- Li2CoCl4 (Cmmm), +1.5% uniaxial strain along [010]: DFT-PBEsol maximum first-shell Co–neighbour separation r_max 2.424 Å, average lateral strain -1.504 %
- GaAlBN3 (P3m1): PET-MAD-S 1.6 (machine-learned potential) lowest optical-branch frequency at the BZ center (negative for an imaginary mode) 91.55 cm^-1
- hexagonal lithium zinc antimonide: r2SCAN+rVV10 calculated band-gap energy 0.78 eV
- SiGe (P6_3/mmc): PET-OMat-S (machine-learned potential) (remark: doubtful: it relaxed to a cell whose proportions differ from the given one's by over 8%) isotropic shear modulus μ (Hill approximation) 14.36 GPa, VRH Young's modulus 39.83 GPa, total energy with respect to the P3m1 structure 364.1 meV atom⁻¹
- NbCuCo2 (P4/mmm): SevenNet-0 (machine-learned potential) (remark: doubtful: it relaxed to a cell whose proportions differ from the given one's by over 8%) C44 38.02 GPa, Poisson's ratio from the Hill-averaged bulk and shear moduli 0.399, longitudinal sound velocity vl (polycrystalline) 5.185 km s⁻¹, vt (polycrystal) 2.128 km s⁻¹, θD from elastic constants 309.0 K
- KBiRu2O6 (P4/mmm): DFT-r2SCAN density of states within about 0.2 eV of the Fermi energy 0.438 states/eV per atom
- SnSi4Ge5 (I-4m2): B3LYP calculated minimum direct band gap 1.364 eV
- CsCl-type HfRu: PET-OMat-S (machine-learned potential) cell volume per atom 17.0 Å³ per atom; vs measured: volume = 16.90 Å³/atom (diffraction)
- GaAl2As3 (Imm2): DFT-PBE (remark: without LO-TO splitting) highest-frequency Γ mode without LO–TO splitting 347 cm^-1
- Cd5ZnS6 (P3m1), -1% biaxial strain in the (0001) plane: DFT-PBEsol lattice constant a 4.018 Å, lattice parameter c 20.17 Å, density 4.828 g/cm^3, mean distance to the closest neighbouring atom 2.461 Å, minimum distance from S to its nearest neighbors 2.319 Å, maximum first-shell S–neighbour separation r_max 2.519 Å
- TaWMoP3 (R3): rev-vdW-DF2 cell volume per atom 14.9 Å³ per atom
- Mg2CdZnO4 (P4mm): WC calculated minimum direct band gap 1.689 eV
- molybdenum(VI) oxide, isolated sheet, +1.5% biaxial strain in its plane: DFT-PBE calculated band-gap energy 1.91 eV
- Gd2SeS (R-3m): DFT-r2SCAN Fermi velocity averaged over the Fermi surface 4.734 10⁵ m/s, highest spin moment of any atom 6.820 Bohr magnetons
- Li2Br3 (R-3c), on the lattice of Li2I3: AM05 density of states within about 0.2 eV of the Fermi energy 1.398 states/eV per atom
- Ti2HgO2 (P4mm): DFT-PBE enthalpy of formation -1.59 eV per atom
- Cd4Si3GeN8 (P1): SevenNet-0+D3(BJ) (machine-learned potential) isotropic shear modulus μ (Hill approximation) 73.69 GPa, VRH Young's modulus 193.9 GPa, Poisson's ratio from the Hill-averaged bulk and shear moduli 0.316, longitudinal sound velocity vl (polycrystalline) 6.709 km s⁻¹, vt (polycrystal) 3.480 km s⁻¹, θD from elastic constants 502.9 K
- In2PSb (R3m): PET-OMAD-S (machine-learned potential) enthalpy of formation -0.09 eV per atom
- Pt2Ni2Ga3Al3 (Pm): DFT-PBE minimum distance from Ni to its nearest neighbors 2.449 Å, maximum first-shell Ni–neighbour separation r_max 2.879 Å
- PtNi3Si4 (Pm), -0.5% biaxial strain in the (001) plane: DFT-PBEsol cell volume per atom 12.5 Å³ per atom
- Sr2TiNbSe6 (P-3m1), on the lattice of Ba2TiNbSe6: DFT (LDA) electronic density of states at the Fermi level N(EF) 0.168 states/eV per atom
- orthorhombic germanium monosulfide: r2SCAN+rVV10 cell volume per atom 21.1 Å³ per atom; vs measured: volume = 20.48 Å³/atom (diffraction)
- trigonal tellurium (P3_121), +1.5% biaxial strain in the (0001) plane: DFT-HSE06 (remark: doubtful: the step to a band edge, which was taken from another method's bands, may not hold here) calculated band-gap energy 0.41 eV; vs measured: unstrained Te (P3121): band gap = 0.33 eV (0 K)
- SrAs2O6 (P-31m): DFT-r2SCAN bulk modulus B 128 GPa